Computed values

tantalum tungsten telluride TaWTe4, two-dimensional structure, +1.5% biaxial strain in its plane by PET-OMat-S (machine-learned potential) → energy relative to the unstrained cell 3.792 meV/atom, mean in-plane stress, positive in tension 1.041 N/m
Ru-Co-Ni compound RuCoNi2 (C2/m) by DFT-LDA → formation energy 0.11 eV per atom
SnGeSe2 (P2_1/m), Pm order with 0% unlike pairs by rev-vdW-DF2 → volume 25.4 Å³ per atom
Mo2S2SeTe (P3m1) by rVV10 (remark: without LO-TO splitting) → highest zone-center phonon 418 cm⁻¹
niobium tantalum nitride NbTaN2 (P-6m2) by r²SCAN → volume 10.8 Å³ per atom
GeSi13 (R3m), -1% biaxial strain in the (0001) plane by GFN1-xTB (tight binding) → electron effective mass 0.34 electron masses
CuBiS2 (I-42d) by PET-MAD-S 1.6+D3(BJ) (machine-learned potential) → volume 23.6 Å³ per atom; vs measured: CuBiS2 (Pnma): volume = 21.85 Å³/atom (diffraction)
GaBP2 (R3m) by GGA-PBE → transverse speed of sound in a polycrystal 4.604 km/s, elastic Debye temperature 599.2 K
Hf-Mo-Mn-Al compound Hf2MoMnAl2 (Amm2), +2% biaxial strain in the (010) plane by GGA-PBE → computed band gap 0.00 eV
mercury lead sulfide HgPbS2 (P4/mmm) by r²SCAN → density of states within about 0.2 eV of the Fermi level 0.202 states/eV per atom, mean Fermi velocity 7.491 10⁵ m/s
Ga4AsP3 (P-43m), +2.4% uniaxial strain along [110], other dimensions held by PET-MAD-S 1.6 (machine-learned potential) → energy relative to the unstrained cell 5.207 meV/atom, uniaxial stress, positive in tension 3.267 GPa
tantalum tungsten molybdenum phosphide TaWMo2P4 (Pmm2) by r2SCAN+rVV10 (remark: doubtful: it includes the strain energy of another functional's geometry) → formation energy -0.71 eV per atom
TiSi2O6 (C2), -1.2% uniaxial strain along [010] by rigid-ion Morse (force field) → volume 14.2 Å³ per atom
potassium tantalum niobium selenide K6TaNbSe16 (C2) by SevenNet-0 (machine-learned potential) → volume 31.9 Å³ per atom
scandium gallium nitride Sc5GaN6 (C2/m) by r²SCAN → electron effective mass 0.28 electron masses
HfSiO4 (hafnium silicate) (C2/m) by SevenNet-0 (machine-learned potential) (remark: without LO-TO splitting) → highest zone-center phonon 1024 cm⁻¹; vs measured: HfSiO4 (I41/amd): highest zone-centre phonon = 1022 cm⁻¹ (powder, Raman spectroscopy)